Simulation summary

Calculations on CaBe2CS (P3m1) with PBE yield a lattice constant a of 3.432 Å, a lattice constant c of 6.351 Å, a density of 2.619 g/cm³, a mean distance to the nearest neighbour of 2.032 Å and a shortest distance between two atoms of 1.728 Å.
With PBEsol, we obtain for CsBC7 (Amm2) a volume of 14.6 Å³ per atom.
Calculations on a (1 1 0) slab of B2 AlPd (8.6 Å thick film) with PW91 (remark: doubtful: it includes the strain energy of another functional's geometry) yield a surface energy of 1.07 J/m².
Calculations on the (11-20) surface of delafossite CuInO2 (R-3m) (10.1 Å film) with PBE yield an electron affinity of 4.39 eV.
With r²SCAN+D3(BJ), we obtain for a neutral Mg antisite on the Ag site (Mg_{Ag}) in Mg4Ag3Au (Im-3m) (periodic cell with 64 atoms) a density of states within about 0.4 eV of the Fermi level of 0.268 states/eV per atom.
Calculations on a neutral O vacancy (V_{O}) in KTaO3 (Pm-3m) (periodic cell with 40 atoms) with PBEsol yield a net spin moment of the cell of 0.056 μB and a largest spin moment on one atom of 0.003 μB.
Experimentally, the (110) surface of InSb (F-43m) has an electron affinity of 4.59 eV (single crystal, (110) face, photoelectric threshold minus gap). Calculations on a (1 1 0) slab of InSb (13.9 Å thick film) with SCAN yield an electron affinity of 4.02 eV.
With PBEsol, we obtain for a neutral Ta antisite on the Li site (Ta_{Li}) (site 2 of 2) in Li2TaNbO6 (R3) (periodic cell with 40 atoms) a net spin moment of the cell of 2 μB.
With LDA, we obtain for SrMgScCd (P4mm) a lattice constant a of 3.680 Å, a lattice constant c of 7.591 Å, a density of 4.351 g/cm³, a mean distance to the nearest neighbour of 3.103 Å and a shortest distance between two atoms of 2.969 Å.
Calculations on HgSb2O6 (P-31m) with PBE (remark: doubtful) yield a formation energy of -1.15 eV per atom.
With PBEsol, we obtain for GaAlP2 (R3m) a lattice constant a of 3.858 Å, a lattice constant c of 18.90 Å, a density of 3.245 g/cm³, a mean distance to the nearest neighbour of 2.361 Å and a mean distance from Ga to its 4 nearest neighbours of 2.362 Å.
Calculations on a (11-20) slab of WMo3N4 (P-6m2) (5.7 Å thick film) with PBE yield a work function of 4.36 eV.
Calculations on a neutral In vacancy (V_{In}) in ScInN2 (R-3m) (periodic cell with 28 atoms) with PBE yield a mean outward shift of the defect site's first shell of neighbours of 0.135 Å and a largest shift of a host atom of 0.135 Å.
Calculations on PtCuAl4 (P4/mmm) with PBEsol yield an elastic constant C33 of 176.8 GPa, an elastic constant C44 of 47.34 GPa, a Poisson's ratio (Hill average) of 0.330, a longitudinal speed of sound in a polycrystal of 5.379 km/s, a transverse speed of sound in a polycrystal of 2.709 km/s and an elastic Debye temperature of 355.7 K.
Calculations on a sheet of Pt4SSe7 (Pm) (1 layer) with vdW-DF-cx yield a theoretical smallest direct gap of 1.510 eV.
With PBE, we obtain for N substituting for O in Ba2ZrSnO6 (Fm-3m) (1 in 24) a net spin moment of the cell of 1 μB and a largest spin moment on one atom of 0.557 μB.
Calculations on a neutral Sb vacancy (V_{Sb}) in a sheet of BiSbTe3 (supercell size: 20 atoms, reference: pure elements) with PBEsol (remark: doubtful: the cell, or its vacuum, may be too small for this result) yield a formation energy of 1.73 eV.
Calculations on a S dopant on a N site (S_{N}) (site 5 of 5) in YSc3InN5 (R3m) (substitution level 1/20) with r2SCAN (remark: doubtful) yield a substitution energy of 0.74 eV.
Calculations on As substituting for C in Si7C (P-43m) (1 in 4) with GFN1-xTB (tight binding) yield a density of states within about 0.4 eV of the Fermi level of 0.142 states/eV per atom.
Calculations on a Ge dopant on an Al site (Ge_{Al}) in WZ AlAs (25% Ge doping) with r2SCAN yield a lattice constant a of 4.071 Å, a lattice constant c of 6.519 Å, a mean distance from the doped site to its 4 nearest neighbours of 2.481 Å and a change in volume per atom of 2.266 %.
Calculations on In substituting for Ga in AuGaAl (I-4m2) (under +4.5% of biaxial strain in the (001) plane, 1 in 8) with PET-OMAD-S (machine-learned potential) yield a substitution energy of 0.25 eV.
With PBEsol, we obtain for a film, in (001) orientation, of CuAuSn (~13 Å thick) a work function of 4.59 eV.
With r²SCAN+rVV10, we obtain for a 2D sheet of PbSe (Cmcm) (3-layer slab) an ionization energy of 4.57 eV.
Calculations on a neutral Pt vacancy (V_{Pt}) in MnPtSb (F-43m) (supercell size: 24 atoms, reference: pure elements) with r2SCAN yield a formation energy of 2.07 eV.
Experiment gives bulk TiO2 (anatase, I41/amd) a smallest direct gap of 3.98 eV (experiment quoted from earlier work). Calculations on a (1 0 0) slab of columbite TiO2 (11.3 Å thick film) with PBE0 yield a theoretical smallest direct gap of 4.843 eV.
In the lab, MoSSe (P3m1) shows an optical gap of 1.78 eV (film, 1 layer, 0 K, photoluminescence of the neutral exciton). Calculations on MoSSe (P-6m2) with HSE06 yield a theoretical widest gap near the Fermi level of 1.174 eV and a theoretical gap between filled and empty levels of 1.174 eV.
Calculations on a Mn dopant on a Ru site (Mn_{Ru}) in skutterudite LaRu4P12 (substitution level 1/8) with r²SCAN+rVV10 yield a density of states within about 0.4 eV of the Fermi level of 0.138 states/eV per atom, a spin polarisation near the Fermi level of -25.26 %, a net spin moment of the cell of 2.313 μB and a largest spin moment on one atom of 2.394 μB.
With mBJ, we obtain for a neutral interstitial H atom (H_{i}) in AlBNP (P3m1) (periodic cell with 36 atoms) (remark: doubtful: the moment doesn't fit the electron count, so bands are partly filled on this k-mesh) a net spin moment of the cell of 0.556 μB and a largest spin moment on one atom of 0.037 μB.
With PBE, we obtain for ZrNbN2 (P-3m1) a density of states within about 0.4 eV of the Fermi level of 0.316 states/eV per atom.
Calculations on a (1 0 0) slab of LaCuOS (P4/nmm) (3.9 Å thick film) with PBEsol yield a surface energy of 0.84 J/m².
Experimentally, the (0001) surface of Ti (P63/mmc) has a work function of 4.45 eV (hcp, (0001) face). Calculations on a (0001) slab of α-Ti (4.6 Å thick film) with RPBE yield a work function of 4.12 eV.
Calculations on the (110) surface of SrCO3 (Pnma) (8.4 Å film) with PBE yield an ionization energy of 5.31 eV.